DFT results

We ran DFT-PBEsol on Ti3Mn3InAs (Amm2) (remark: doubtful) and found that its cell parameter a is 4.354 angstrom, its lattice parameter b is 6.220 angstrom, its unit cell dimension c is 8.534 angstrom, its ρ is 7.158 g/cc and its ⟨dNN⟩ is 2.515 angstrom.
When a 2D sheet of Au₂Ga₂S₃Te is calculated with DFT-PBEsol, the density of states within about 0.2 eV of the Fermi energy is 0.222 states/eV per atom.
We ran DFT (r2SCAN) on MoSeTe (P6̄m2, hexagonal) (+0.75% biaxial strain in the (0001) plane) and found that its computed direct band gap is 1.062 eV.
We ran DFT-PBEsol on breithauptite (nickel monoantimonide) (-2% biaxial strain in the (0001) plane) and found that its V/N is 16.5 Å3/atom. In experiments on unstrained NiSb (P63/mmc), the volume is 17.28 Å³/atom (diffraction).
We ran GW (G0W0 from PBE) on rhombohedral potassium metaniobate (-1% uniaxial strain along [0001]) and found that its computed band-gap energy is 3.76 eV.
When CaF2-type cobalt disilicide (+0.5% uniaxial strain along [111]) is calculated with PET-OMAD-S (machine-learned potential), the frequency of the lowest Γ-point optical mode (negative values denote imaginary frequencies) is 327.4 cm-1.
When Ta4NiAl11 (C222) is calculated with DFT (LDA), the cell parameter a is 5.322 angstrom, the lattice parameter b is 8.483 angstrom, the unit cell dimension c is 10.66 angstrom, the ρ is 7.450 g/cc, the ⟨dNN⟩ is 2.627 angstrom and the shortest Al–neighbor distance in the first coordination shell is 2.550 angstrom.
When ordered In₀.₅Ga₀.₅As (P3m1, trigonal) is calculated with hybrid DFT (HSE06), the computed direct band gap is 0.221 eV. In the lab, In0.5Ga0.5As (alloy, F-43m) shows a band gap of 0.72 eV (polycrystal, 300 K, direct, n = 5e16 to 2.5e18 cm-3, photoconductivity).
We ran SevenNet-l3i5+D3(BJ) (machine-learned potential) on PbSiP2 (P3m1) (remark: doubtful: the cell is unstable against strain in DFT) and found that its stiffness matrix element C11 is 62.28 GPa, its stiffness matrix element C12 is 29.18 GPa, its stiffness matrix element C13 is 25.32 GPa, its stiffness matrix element C33 is 64.12 GPa and its stiffness matrix element C44 is -7.24 GPa.
When Pb₂ZrSnO₆ (Fm3̄m, cubic) (at 2.5 GPa) is calculated with AM05, the V/N is 13.6 Å3/atom.
We ran DFT (LDA) on Mn₂GaAlGe₂ (P4mm, tetragonal) (-1.6% biaxial strain in the (110) plane) and found that its D(EF) is 0.839 states/eV per atom, its spin polarization near the Fermi level is -71.78 % and its maximum spin magnetic moment on a single atom is 1.521 Bohr magnetons.
When FePtCo₆ (P4/mmm, tetragonal) is calculated with LAK, the density of states within about 0.2 eV of the Fermi energy is 0.714 states/eV per atom, the spin polarization near the Fermi level is -67.34 % and the maximum spin magnetic moment on a single atom is 2.893 Bohr magnetons.